DFT results

compound; symmetry; case; experiment; theory; remark; result
ordered GaAs₀.₅Sb₀.₅; P3m1, No. 156; at the lattice parameters of In₂AsSb; -; r2SCAN+D4; -; density of states N(E) averaged over approximately EF ± 0.2 eV 0.049 states/eV per atom
indium(III) antimonide; Pmmn, No. 59; -; InSb (F-43m): volume 33.98 Å³/atom (diffraction); PBEsol; -; average volume per atom 27 Å^3/atom
L12 PtNi₃; -; -; -; MACE-MPA-0 (machine-learned potential); -; average volume per atom 12 Å^3/atom
InNdBa₂; Fm3̄m, No. 225; -; -; PBE; -; E_f 0.1 eV/atom
rhombohedral perovskite lanthanum gallate; -; at the lattice parameters of GdGaO₃; unstrained LaGaO3 (orthorhombic perovskite, Pnma): band gap 4.4 eV; HSE06; -; theoretical Eg (direct) 5.675 eV
ordered Ge₀.₅Si₂.₅N₄; Pm, No. 6; uniaxial [100] strain of +1.6%, laterally clamped; -; GFN1-xTB (tight binding); -; "total energy per atom referenced to zero strain 2.603 meV atom⁻¹; uniaxial tensile stress (negative in compression) 4.485 GPa"
GeBiSb₃Te₇; P3m1, No. 156; (0001)-plane biaxial strain: +3%; -; GW (G₀W₀@PBEsol); doubtful: the step to a band edge, which was taken from another method's bands, may not hold here; theoretical energy gap 0.2 eV
Ti₂S₃O; Amm2, No. 38; uniaxial strain ∥ [010]: +0.8%; -; PBEsol; -; "electronic density of states at the Fermi level N(EF) 0.073 states/eV per atom; total energy per atom referenced to zero strain 0.571 meV atom⁻¹; uniaxial tensile stress (negative in compression) 1.604 GPa"